MnCu2 in Pnma
functional: PBE
heat of formation: 0.10 eV atom⁻¹

ordered W0.5Mo0.5Al5 in P312, under 8 GPa pressure
functional: r²SCAN
relative change in volume ΔV/V_0: -5.127 %

HfGeO4 in P-4m2
functional: r²SCAN
average volume per atom: 10.4 Å3/atom
experiment: HfGeO4 (I41/a): volume 10.34 Å³/atom (diffraction)

ordered AlTe0.25Se0.25S0.5 in P3m1
functional: HSE06
computed bandgap energy: 0.91 eV

WN in P63/mmc
functional: PBEsol
density of states within about 0.2 eV of the Fermi energy: 0.388 states/eV per atom
Fermi-surface average of v_F: 8.243 10⁵ m/s

BiInH6 in P4/mmm, 33% unlike-species pairs, P4/mmm ordering
functional: r²SCAN
remark: doubtful: it includes the strain energy of another functional's geometry
energy relative to the Fm-3m ordering: 9.093 meV per atom

TiRuC in P-62m, in the ZrRuC lattice
functional: PBE
mean distance to the closest neighbouring atom: 2.385 angstrom
⟨d_NN⟩ (Ti site, 11-fold coordination): 2.672 angstrom

Hf2NbO6 in P-3m1, uniaxially strained by -2.4% along [0001]
functional: PBE
remark: doubtful: the average over energy may be far from the value at the Fermi level itself, and can even change the other way
density of states within about 0.2 eV of the Fermi energy: 0.720 states/eV per atom

GaAl2Sb3 in P3m1
functional: PBEsol
softest optical mode frequency at q = 0 (negative if unstable): 42.25 1/cm

ordered Ti0.25Zr0.75O2 in Pmm2
functional: PBE
average volume per atom: 11.3 Å3/atom

GaAs in R-3m
functional: PET-MAD-S 1.6 (machine-learned potential)
average volume per atom: 23.0 Å3/atom
experiment: GaAs (F-43m): volume 22.59 Å³/atom (diffraction)

defect chalcopyrite ZnGa2S4, uniaxially strained by +0.5% along [100]
functional: GLLB-SC
computed minimum vertical band gap: 3.971 eV

MgAl2O4 in R3m
functional: SevenNet-0 (machine-learned potential)
bulk modulus B_0: 177 GPa
experiment: MgAl2O4 (spinel, Fd-3m): bulk modulus 197.9 GPa (298 K, adiabatic, from single-crystal constants)

WS3 in P4/nmm, at 0.5 GPa
functional: LDA
computed bandgap energy: 0.00 eV

HfSiO4 in P-421m
functional: PBE
average volume per atom: 10.3 Å3/atom
experiment: HfSiO4 (I41/amd): volume 10.73 Å³/atom (diffraction)

ordered Ge0.5Si0.5O2 in Cmmm, biaxially strained by +3% in the (001) plane, cell otherwise fixed
functional: HSE06@PBE
computed minimum vertical band gap: 4.370 eV

ordered Ba0.5Sr0.5TiO3 in P4/mmm, uniaxially strained by +2% along [110]
functional: PBEsol
average electron effective mass: 0.58 m0

ScGaAlN3 in I4mm, (001)-plane biaxial strain: -1%
functional: PBEsol
remark: doubtful
static dielectric constant κ: 50.7

TaNb2VO10 in Pm, uniaxially strained by -1.5% along [100]
functional: PBE+D3(BJ)
total energy per atom referenced to zero strain: 1.505 meV per atom
axial stress under uniaxial loading (tensile positive): -2.544 GPa

ordered In0.25Ga0.5Al0.25Sb in Cm, under 6 GPa pressure
functional: PBEsol
a-axis lattice constant: 14.15 angstrom
b lattice parameter: 4.261 angstrom
c-axis lattice parameter: 7.360 angstrom
density ρ: 5.840 g/cc
mean distance to the closest neighbouring atom: 2.584 angstrom
minimum first-shell coordination distance d_min of In: 2.695 angstrom

In3Sn in C2/m
functional: PBEsol
Fermi-surface average of v_F: 10.39 10⁵ m/s

ordered Al0.5Ga0.5N in P3m1, uniaxially strained by -1% along [1-100]
functional: LDA
direction-averaged hole mass m_h (harmonic mean): 0.600 m0
total energy per atom referenced to zero strain: 1.058 meV per atom
axial stress under uniaxial loading (tensile positive): -3.166 GPa

ordered GaP0.75As0.25 in Amm2, under 6 GPa pressure
functional: PBE+D3
average volume per atom: 19.7 Å3/atom

CsAlO2 in Fd-3m
functional: PBEsol
softest optical mode frequency at q = 0 (negative if unstable): -47.28 1/cm
relative permittivity ε_r (electronic contribution, averaged over directions): 3.310